Hf₇Ti₂Bi₆ [No. 165] / r²SCAN / calculated energy band gap: 0.00 eV
TiSn₆O₈ [No. 82] / HSE06 / calculated energy band gap: 2.60 eV
KPd₂ [No. 63] / r²SCAN / calculated energy band gap: 0.00 eV
Ba₂Sr₂O(O₂)₃ [No. 123] / r2SCAN+rVV10 / calculated energy band gap: 2.38 eV
W₁₂Po₂Se₁₁S₁₁ [No. 8] / HSE06 / calculated energy band gap: 1.02 eV
Ti₃HCl₅ [No. 157] / HSE06 / calculated energy band gap: 1.24 eV
stannous sulfide (SnS) [No. 146] / DD-RSH-CAM with spin-orbit coupling / calculated energy band gap: 1.87 eV [experiment: SnS (alpha-SnS, orthorhombic Pnma): band gap 1.05 eV]
Gd₈O₁₁(O₂) [No. 10] / HSE06 / calculated energy band gap: 5.06 eV
Ca2TiGeO6 [P21/c] / G0W0 with spin-orbit coupling / calculated energy band gap: 5.35 eV
Ni₉Si₂As [No. 65] / r²SCAN / calculated energy band gap: 0.00 eV
VGaAl₂ [No. 119] / HSE06 / calculated energy band gap: 0.00 eV
Cu6MnHfSb6F42 [R-3] / HSE06 / calculated energy band gap: 0.75 eV
MgIn₁₀Se₈S₈ [No. 166] / DD-r2SCANH with spin-orbit coupling / calculated energy band gap: 1.25 eV
barium digermanate (BaGe₂O₅) [No. 64] / HSE06 / calculated energy band gap: 3.97 eV
CdInF₃ [No. 62] / HSE06 / calculated energy band gap: 3.23 eV
Li₂Ca₂MgSn₂Te₆ [No. 160] / DD-RSH-CAM with spin-orbit coupling / calculated energy band gap: 1.00 eV
Cu3In5As2Se6 [I-43m] / HSE06 / calculated energy band gap: 0.70 eV
NaBa2AlO4 [P213] / HSE06 / calculated energy band gap: 4.32 eV
GaAlO₃ [No. 13] / PBE0 / calculated energy band gap: 6.79 eV [experiment: GaAlO3 (alloy, R-3c): band gap 6.45 eV (film, XPS energy-loss onset)]
Ti₈Ru₉Ir₇Ga₈H [No. 44], non-spin-polarized / r²SCAN / calculated energy band gap: 0.00 eV
CeCu₄Cd [No. 216] / r²SCAN / calculated energy band gap: 0.00 eV
RbSb [P21/c] / r2SCAN+rVV10 / calculated energy band gap: 0.90 eV [experiment: RbSb (P212121): band gap 0.88 eV]
Cu₂InAlTe₄ [No. 82] / HSE06 / calculated energy band gap: 1.55 eV
Ba₅Bi₂O₂ [No. 62] / HSE06 / calculated energy band gap: 1.49 eV